{"compound": "Heusler Co2MnSb", "space_group": "Fm-3m", "method": "r²SCAN", "phonon frequency ω of the mode with the highest Raman intensity [1/cm]": 226}
{"compound": "AlAs", "measured": "electronic permittivity = 8.16 (300 K)", "method": "r²SCAN", "phonon frequency ω of the mode with the highest Raman intensity [1/cm]": 358, "percentage of the total Raman spectral area in the strongest line": 100, "scattering efficiency of the strongest Raman line [×10⁻⁹ per cm per sr]": 480, "spectrally integrated Raman efficiency (all bands) [×10⁻⁹ per cm per sr]": 480, "average electronic dielectric constant": 8.21}
{"compound": "hexagonal BaPtO3", "space_group": "P63mc, no. 186", "method": "r²SCAN", "phonon frequency ω of the mode with the highest Raman intensity [1/cm]": 624, "percentage of the total Raman spectral area in the strongest line": 38, "scattering efficiency of the strongest Raman line [×10⁻⁹ per cm per sr]": 600, "spectrally integrated Raman efficiency (all bands) [×10⁻⁹ per cm per sr]": 1600, "average electronic dielectric constant": 4.69}
{"compound": "Co2FeGa", "space_group": "Fm-3m", "method": "r²SCAN", "phonon frequency ω of the mode with the highest Raman intensity [1/cm]": 249}
{"compound": "orthorhombic Sn(SCN)F", "space_group": "Pnma, no. 62", "method": "r2SCAN+rVV10 and r2SCAN", "phonon frequency ω of the mode with the highest Raman intensity [1/cm]": 119, "percentage of the total Raman spectral area in the strongest line": 20, "scattering efficiency of the strongest Raman line [×10⁻⁹ per cm per sr]": 750, "spectrally integrated Raman efficiency (all bands) [×10⁻⁹ per cm per sr]": 3800, "average electronic dielectric constant": 4.02}
{"compound": "TTCP (Ca4O(PO4)2)", "method": "r²SCAN", "phonon frequency ω of the mode with the highest Raman intensity [1/cm]": 957, "percentage of the total Raman spectral area in the strongest line": 10, "scattering efficiency of the strongest Raman line [×10⁻⁹ per cm per sr]": 14, "spectrally integrated Raman efficiency (all bands) [×10⁻⁹ per cm per sr]": 140, "average electronic dielectric constant": 2.82}
{"compound": "SrAg2SiSeS3", "space_group": "P1", "method": "r²SCAN", "phonon frequency ω of the mode with the highest Raman intensity [1/cm]": 338, "percentage of the total Raman spectral area in the strongest line": 29, "scattering efficiency of the strongest Raman line [×10⁻⁹ per cm per sr]": 880, "spectrally integrated Raman efficiency (all bands) [×10⁻⁹ per cm per sr]": 3000, "average electronic dielectric constant": 5.96}
{"compound": "rhombohedral SrCaNF", "space_group": "R3m, no. 160", "method": "r²SCAN", "phonon frequency ω of the mode with the highest Raman intensity [1/cm]": 281, "percentage of the total Raman spectral area in the strongest line": 77, "scattering efficiency of the strongest Raman line [×10⁻⁹ per cm per sr]": 810, "spectrally integrated Raman efficiency (all bands) [×10⁻⁹ per cm per sr]": 1100, "average electronic dielectric constant": 4.15}
{"compound": "orthorhombic GeS", "measured": "electronic permittivity = 14.8 (along c)", "method": "r2SCAN+rVV10 and r2SCAN", "phonon frequency ω of the mode with the highest Raman intensity [1/cm]": 242, "percentage of the total Raman spectral area in the strongest line": 47, "scattering efficiency of the strongest Raman line [×10⁻⁹ per cm per sr]": 17000, "spectrally integrated Raman efficiency (all bands) [×10⁻⁹ per cm per sr]": 36000, "average electronic dielectric constant": 10.62}
{"compound": "monoclinic YSc3O6", "space_group": "P21/m, no. 11", "method": "r²SCAN", "phonon frequency ω of the mode with the highest Raman intensity [1/cm]": 267, "percentage of the total Raman spectral area in the strongest line": 11, "scattering efficiency of the strongest Raman line [×10⁻⁹ per cm per sr]": 49, "spectrally integrated Raman efficiency (all bands) [×10⁻⁹ per cm per sr]": 450, "average electronic dielectric constant": 4.51}
{"compound": "rutile SnO2", "space_group": "P42/mnm, no. 136", "measured": "electronic permittivity = 4 (rutile)", "method": "r²SCAN", "phonon frequency ω of the mode with the highest Raman intensity [1/cm]": 624, "percentage of the total Raman spectral area in the strongest line": 74, "scattering efficiency of the strongest Raman line [×10⁻⁹ per cm per sr]": 46, "spectrally integrated Raman efficiency (all bands) [×10⁻⁹ per cm per sr]": 63, "average electronic dielectric constant": 4.12}
{"compound": "orthorhombic Cu2SiSe3", "space_group": "Cmc21, no. 36", "method": "r²SCAN", "phonon frequency ω of the mode with the highest Raman intensity [1/cm]": 191, "percentage of the total Raman spectral area in the strongest line": 22, "scattering efficiency of the strongest Raman line [×10⁻⁹ per cm per sr]": 6900, "spectrally integrated Raman efficiency (all bands) [×10⁻⁹ per cm per sr]": 32000, "average electronic dielectric constant": 9.65}
{"compound": "tetragonal AgMg2GaS4", "space_group": "I-42m, no. 121", "method": "r²SCAN", "phonon frequency ω of the mode with the highest Raman intensity [1/cm]": 252, "percentage of the total Raman spectral area in the strongest line": 25, "scattering efficiency of the strongest Raman line [×10⁻⁹ per cm per sr]": 270, "spectrally integrated Raman efficiency (all bands) [×10⁻⁹ per cm per sr]": 1100, "average electronic dielectric constant": 4.77}
{"compound": "tetragonal ordered MgSe0.5S0.5", "space_group": "P-4m2, no. 115", "method": "r²SCAN", "phonon frequency ω of the mode with the highest Raman intensity [1/cm]": 332, "percentage of the total Raman spectral area in the strongest line": 48, "scattering efficiency of the strongest Raman line [×10⁻⁹ per cm per sr]": 25, "spectrally integrated Raman efficiency (all bands) [×10⁻⁹ per cm per sr]": 51, "average electronic dielectric constant": 4.01}
{"compound": "trigonal Ba3Ga3NbSi2O14", "space_group": "P321, no. 150", "method": "r²SCAN", "phonon frequency ω of the mode with the highest Raman intensity [1/cm]": 501, "percentage of the total Raman spectral area in the strongest line": 20, "scattering efficiency of the strongest Raman line [×10⁻⁹ per cm per sr]": 48, "spectrally integrated Raman efficiency (all bands) [×10⁻⁹ per cm per sr]": 240, "average electronic dielectric constant": 3.38}
{"compound": "rhombohedral BaBi2SnS6", "space_group": "R3, no. 146", "method": "r2SCAN+rVV10 and r2SCAN", "phonon frequency ω of the mode with the highest Raman intensity [1/cm]": 53, "percentage of the total Raman spectral area in the strongest line": 16, "scattering efficiency of the strongest Raman line [×10⁻⁹ per cm per sr]": 5300, "spectrally integrated Raman efficiency (all bands) [×10⁻⁹ per cm per sr]": 34000, "average electronic dielectric constant": 9.43}
{"compound": "trigonal GaGeAsSe", "space_group": "P3m1, no. 156", "method": "r2SCAN+rVV10 and r2SCAN", "phonon frequency ω of the mode with the highest Raman intensity [1/cm]": 136, "percentage of the total Raman spectral area in the strongest line": 56, "scattering efficiency of the strongest Raman line [×10⁻⁹ per cm per sr]": 9500, "spectrally integrated Raman efficiency (all bands) [×10⁻⁹ per cm per sr]": 17000, "average electronic dielectric constant": 9.14}
{"compound": "Sr4SnS5", "space_group": "I4", "method": "r2SCAN+rVV10 and r2SCAN", "phonon frequency ω of the mode with the highest Raman intensity [1/cm]": 185, "percentage of the total Raman spectral area in the strongest line": 56, "scattering efficiency of the strongest Raman line [×10⁻⁹ per cm per sr]": 3900, "spectrally integrated Raman efficiency (all bands) [×10⁻⁹ per cm per sr]": 6800, "average electronic dielectric constant": 5.42}
{"compound": "cubic ordered Cd0.25Zn0.75S", "space_group": "P-43m, no. 215", "method": "r²SCAN", "phonon frequency ω of the mode with the highest Raman intensity [1/cm]": 71, "percentage of the total Raman spectral area in the strongest line": 42, "scattering efficiency of the strongest Raman line [×10⁻⁹ per cm per sr]": 78, "spectrally integrated Raman efficiency (all bands) [×10⁻⁹ per cm per sr]": 190, "average electronic dielectric constant": 5.46}
{"compound": "delafossite CuInO2", "space_group": "R-3m", "method": "r²SCAN", "phonon frequency ω of the mode with the highest Raman intensity [1/cm]": 671, "percentage of the total Raman spectral area in the strongest line": 84, "scattering efficiency of the strongest Raman line [×10⁻⁹ per cm per sr]": 88, "spectrally integrated Raman efficiency (all bands) [×10⁻⁹ per cm per sr]": 100, "average electronic dielectric constant": 4.99}
{"compound": "orthorhombic Ba2Mg2B2TeO10", "space_group": "Cmce, no. 64", "method": "r²SCAN", "phonon frequency ω of the mode with the highest Raman intensity [1/cm]": 672, "percentage of the total Raman spectral area in the strongest line": 55, "scattering efficiency of the strongest Raman line [×10⁻⁹ per cm per sr]": 170, "spectrally integrated Raman efficiency (all bands) [×10⁻⁹ per cm per sr]": 300, "average electronic dielectric constant": 3.24}
{"compound": "tetragonal Ag2ScGaSe4", "space_group": "I-4, no. 82", "method": "r2SCAN+rVV10 and r2SCAN", "phonon frequency ω of the mode with the highest Raman intensity [1/cm]": 169, "percentage of the total Raman spectral area in the strongest line": 47, "scattering efficiency of the strongest Raman line [×10⁻⁹ per cm per sr]": 2900, "spectrally integrated Raman efficiency (all bands) [×10⁻⁹ per cm per sr]": 6300, "average electronic dielectric constant": 6.95}
{"compound": "triclinic Ba(AsF6)2", "space_group": "P1, no. 1", "method": "r2SCAN+rVV10 and r2SCAN", "phonon frequency ω of the mode with the highest Raman intensity [1/cm]": 645, "percentage of the total Raman spectral area in the strongest line": 45, "scattering efficiency of the strongest Raman line [×10⁻⁹ per cm per sr]": 48, "spectrally integrated Raman efficiency (all bands) [×10⁻⁹ per cm per sr]": 100, "average electronic dielectric constant": 2.04}
{"compound": "tetragonal ordered BeSe0.5S0.5", "space_group": "I-42d, no. 122", "method": "r²SCAN", "phonon frequency ω of the mode with the highest Raman intensity [1/cm]": 551, "percentage of the total Raman spectral area in the strongest line": 35, "scattering efficiency of the strongest Raman line [×10⁻⁹ per cm per sr]": 110, "spectrally integrated Raman efficiency (all bands) [×10⁻⁹ per cm per sr]": 310, "average electronic dielectric constant": 5.29}
{"compound": "orthorhombic SrGe2O5", "space_group": "Cmce, no. 64", "method": "r²SCAN", "phonon frequency ω of the mode with the highest Raman intensity [1/cm]": 570, "percentage of the total Raman spectral area in the strongest line": 32, "scattering efficiency of the strongest Raman line [×10⁻⁹ per cm per sr]": 110, "spectrally integrated Raman efficiency (all bands) [×10⁻⁹ per cm per sr]": 340, "average electronic dielectric constant": 3.62}
{"compound": "CoSi3P3", "space_group": "P21", "method": "r²SCAN", "phonon frequency ω of the mode with the highest Raman intensity [1/cm]": 339, "percentage of the total Raman spectral area in the strongest line": 7, "scattering efficiency of the strongest Raman line [×10⁻⁹ per cm per sr]": 1100, "spectrally integrated Raman efficiency (all bands) [×10⁻⁹ per cm per sr]": 16000, "average electronic dielectric constant": 16.31}
{"compound": "LaPtSbO6", "space_group": "P312", "method": "r²SCAN", "phonon frequency ω of the mode with the highest Raman intensity [1/cm]": 678, "percentage of the total Raman spectral area in the strongest line": 40, "scattering efficiency of the strongest Raman line [×10⁻⁹ per cm per sr]": 370, "spectrally integrated Raman efficiency (all bands) [×10⁻⁹ per cm per sr]": 950, "average electronic dielectric constant": 4.53}
{"compound": "Cs3Ga2F9", "space_group": "P63/mmc", "method": "r²SCAN", "phonon frequency ω of the mode with the highest Raman intensity [1/cm]": 573, "percentage of the total Raman spectral area in the strongest line": 36, "scattering efficiency of the strongest Raman line [×10⁻⁹ per cm per sr]": 19, "spectrally integrated Raman efficiency (all bands) [×10⁻⁹ per cm per sr]": 52, "average electronic dielectric constant": 2.20}
{"compound": "orthorhombic BaSi6ON8", "space_group": "Imm2, no. 44", "method": "r²SCAN", "phonon frequency ω of the mode with the highest Raman intensity [1/cm]": 192, "percentage of the total Raman spectral area in the strongest line": 18, "scattering efficiency of the strongest Raman line [×10⁻⁹ per cm per sr]": 21, "spectrally integrated Raman efficiency (all bands) [×10⁻⁹ per cm per sr]": 110, "average electronic dielectric constant": 3.97}
{"compound": "cubic Fe2VSn", "space_group": "Fm-3m, no. 225", "method": "r²SCAN", "phonon frequency ω of the mode with the highest Raman intensity [1/cm]": 226}
{"compound": "La2Bi4O9", "space_group": "C2", "method": "r²SCAN", "phonon frequency ω of the mode with the highest Raman intensity [1/cm]": 595, "percentage of the total Raman spectral area in the strongest line": 11, "scattering efficiency of the strongest Raman line [×10⁻⁹ per cm per sr]": 350, "spectrally integrated Raman efficiency (all bands) [×10⁻⁹ per cm per sr]": 3200, "average electronic dielectric constant": 5.50}
{"compound": "orthorhombic SiAsSe", "space_group": "Pnna, no. 52", "method": "r2SCAN+rVV10 and r2SCAN", "phonon frequency ω of the mode with the highest Raman intensity [1/cm]": 207, "percentage of the total Raman spectral area in the strongest line": 46, "scattering efficiency of the strongest Raman line [×10⁻⁹ per cm per sr]": 5100, "spectrally integrated Raman efficiency (all bands) [×10⁻⁹ per cm per sr]": 11000, "average electronic dielectric constant": 7.55}